DFT results

Q: What does WC give for CaCu2Ag2 (I4/mmm)?
A: The computed E$_{gap}$ is 0.00 eV.

Q: What does r²SCAN give for Sn$_{2}$Si$_{8}$GeC (Cm, monoclinic)?
A: The mass density is 3.665 g/cc, the average nearest-neighbour interatomic distance is 2.258 Å, the a-axis lattice constant is 20.15 Å, the lattice parameter b is 3.873 Å, the c-axis lattice parameter is 6.738 Å and the conventional-cell β is 109.5 deg.

Task: estimate the AK13 result for ordered Ga$_{0.2}$Al$_{0.8}$N (I4/m, tetragonal).
Answer: hole eff. mass (directional harmonic avg.) 0.629 m_e

Task: estimate the GGA-PBEsol result for CaYPdAg (F$\bar{4}$3m, cubic).
Answer: atomic volume 21.9 Å³ per atom

Q: What does r²SCAN give for Co$_{2}$Al$_{3}$ (I4/mmm, tetragonal)?
A: The atomic volume is 12.2 Å³ per atom.

Q: What does HSE give for Rb$_{2}$ScO$_{6}$Cl (Fm$\bar{3}$m, cubic)?
A: The E$_{form}$ is -0.75 eV per atom.

Task: estimate the vdW-DF3-opt1 result for MgAu$_{2}$ZnIn (P3m1, trigonal).
Answer: DOS within ~0.2 eV of E$_{F}$ 0.262 states/eV per atom

Q: What does r²SCAN give for Zr3Sc3Ru2Pd4 (I4/mmm) (-1.6% biaxial strain in the (110) plane) (remark: without LO-TO splitting)?
A: The top zone-centre optical mode is 271 cm^-1.

Task: estimate the GGA-PBEsol result for Cu$_{2}$Al (Cmc2$_{1}$, orthorhombic).
Answer: DOS within ~0.2 eV of E$_{F}$ 0.300 states/eV per atom

Task: estimate the optB86b-vdW result for ordered ZnS$_{0.5}$Se$_{0.25}$Te$_{0.25}$ (Cm, monoclinic) (remark: doubtful: it includes the strain energy of another functional's geometry).
Answer: E$_{form}$ -0.67 eV per atom

Measurements on unstrained MgTa2O6 (P42/mnm) find a band gap of 4.28 eV (absorption edge in optical transmission).
Q: What does HSE give for trirutile-type magnesium tantalate ((001)-plane biaxial strain: -3%)?
A: The computed E$_{gap}$ is 4.63 eV.

Q: What does r²SCAN give for ordered In$_{0.2}$Al$_{0.8}$P (R3m, rhombohedral) (at p = 1.5 GPa)?
A: The atomic volume is 21.2 Å³ per atom.